Calculated properties

[r2SCAN0] KAg11V4O16 (Pbca): theoretical direct band gap = 3.25 eV
[B3LYP] BaFe12O19 (P63/mmc): theoretical direct band gap = 3.17 eV
[r2SCANh] Bi7O5F11 (C2), on the r2SCAN structure: theoretical direct band gap = 5.27 eV [experimental value: band gap 4.05 eV (UV-vis diffuse reflectance)]
[GGA-PBEsol] NaI (Fm-3m): theoretical direct band gap = 3.59 eV [experimental value: band gap 5.9 eV (at an uncertain temperature)]
[DFT-LDA] spinel CdIn2O4: theoretical direct band gap = 1.12 eV
[LAK] Tl2CeP2S7 (P21/c), on the r2SCAN+rVV10 structure: theoretical direct band gap = 1.22 eV
[HSE06 with spin-orbit coupling] NaIn(TeO3)2 (Pbca), on the r2SCAN structure: theoretical direct band gap = 4.29 eV
[G0W0@r2SCAN, plus r2SCAN's shift by spin-orbit coupling] LiSrBO3 (P21/c), on the r2SCAN structure: theoretical direct band gap = 7.80 eV
[MS2] tetragonal perovskite PbTiO3: theoretical direct band gap = 2.65 eV
[HSE06+D3] Fe2SiO4 (Pnma) (remark: D3 may have made this false): theoretical direct band gap = 3.14 eV
[r2SCAN0] Pb2O3 (P21/c), on the r2SCAN structure: theoretical direct band gap = 3.06 eV
[PBE+U] Mo2S3 (P21/m): theoretical direct band gap = 1.73 eV